We ran GLLB-SC on SnGeS2 (space group Pmn2_1) and found that its theoretical smallest direct gap is 1.830 eV.
When Al6Cu2Ir (space group P2/m) (at 4 GPa) is calculated with DFT-LDA, the density of states within about 0.2 eV of the Fermi level is 0.322 states/eV per atom.
When VTaO5 (space group I4mm) (in the unit cell of TaNbO5) is calculated with DFT (PBE) (remark: doubtful: the gap is so narrow that the bands may be crossed or inverted), the theoretical smallest direct gap is 0.080 eV.
We ran r2SCAN meta-GGA on Ga2ScY3N6 (space group Pmmm) (in the unit cell of Y3ScIn2N6) and found that its theoretical band gap is 0.00 eV.
Measurements on Nb6C5 (C2/m) find a volume of 12.00 Å³/atom (diffraction). We ran DFT (PBE) on monoclinic Nb6C5 (space group C2/m) and found that its volume is 12.4 Å³ per atom.
When InAlGaP3 (space group P1) is calculated with GFN1-xTB (tight binding), the volume is 23.1 Å³ per atom.
When vacancy-ordered double perovskite Cs2TeCl6 is calculated with DFT-LDA, the lowest optical phonon at the zone centre (negative if imaginary) is 56.69 cm⁻¹.
In experiments on PdSe2 (Pbca), the volume is 21.20 Å³/atom (diffraction). When 1T-PdSe2 is calculated with rev-vdW-DF2, the volume is 19.9 Å³ per atom.
When scheelite-type TcAgO4 (+1% uniaxial deformation along [001]) is calculated with r2SCAN meta-GGA (remark: doubtful), the hole mass (harmonic mean over directions) is 2.073 m_e.
When WMoO6 (space group Pmm2) (+1.5% uniaxial strain along [001], other dimensions held) is calculated with DFT-LDA (remark: doubtful: the gap is so narrow that the bands may be crossed or inverted), the theoretical smallest direct gap is 0.381 eV.
As measured, unstrained BaNCSCl (P21/m) has a volume of 23.32 Å³/atom (diffraction). We ran DFT (PBEsol) on BaNCSCl (space group P2_1/m) (+3% uniaxial deformation along [010]) and found that its volume is 22.3 Å³ per atom.
When an atomically thin sheet of W2NbS6 (uniaxial Δa/a0 = +1.2%, with a the shortest lattice vector) is calculated with GFN1-xTB (tight binding), the density of states within about 0.2 eV of the Fermi level is 0.616 states/eV per atom, the energy relative to the unstrained cell is 1.015 meV/atom and the uniaxial stress, positive in tension is 1.007 N/m.